First-principles data

* Hf5ZrGa2N2 [#38]: WC calculated bandgap 0.00 eV
* rhombohedral LaFeO3: MACE-MPA-0 (machine-learned potential) volume 12.5 Å3/atom; vs lab value: LaFeO3 (Pnma): volume 12.10 Å³/atom (50 K, diffraction)
* MoNi2Al [#123]: HSE06 average DOS within approximately ±0.2 eV of the Fermi level 0.598 states/eV per atom, average Fermi velocity 4.519 10⁵ m/s
* InGeAlTe3 [#156]: r2SCAN average DOS within approximately ±0.2 eV of the Fermi level 0.193 states/eV per atom, unscreened plasma frequency along c 2.376 eV, product of resistivity and electron mean free path, averaged over directions 63.44 10⁻¹⁶ Ω m², resistivity–mean free path product in the basal plane 65.44 10⁻¹⁶ Ω m², c-axis resistivity scaling figure of merit (ρ0λ) 59.79 10⁻¹⁶ Ω m²
* PbZrO3 [#8]: evGW0@r²SCAN calculated bandgap 3.44 eV
* NaIrSe2 [#160]: HSE06 calculated direct band gap 1.766 eV
* Li3PS4 [#215]: DD-r²SCANH calculated bandgap 5.90 eV
* Cs3Cd2Cl7 [I4/mmm]: PBEsol (remark: without LO-TO splitting) top zone-centre optical mode 230 cm-1
* SrBaPCl [#156]: HSE06 calculated bandgap 2.29 eV
* TiCo4Cu3 [#139], fixed TiCo4Al3 cell: PBEsol average DOS within approximately ±0.2 eV of the Fermi level 1.067 states/eV per atom, spin polarization near EF -73.58 %, largest atomic spin magnetic moment 0.914 μB
* Cu2TiF6 [#162]: MS2 volume 11.7 Å3/atom
* Ba2Cu3S5 [#65]: PBEsol volume 23.0 Å3/atom
* MgZn5S2Se4 [Cm]: PBEsol polycrystalline transverse sound velocity 2.386 km s⁻¹, Debye temperature from elastic constants 284.6 K
* SrSnP [P4/nmm]: TM volume 27.9 Å3/atom
* BaHOI [P63mc]: SG4 C13 12.57 GPa, C33 55.46 GPa, C44 3.05 GPa, Poisson's ratio from the Hill-averaged bulk and shear moduli 0.366
* CaMgRh2N2 [#69]: r2SCAN calculated bandgap 0.00 eV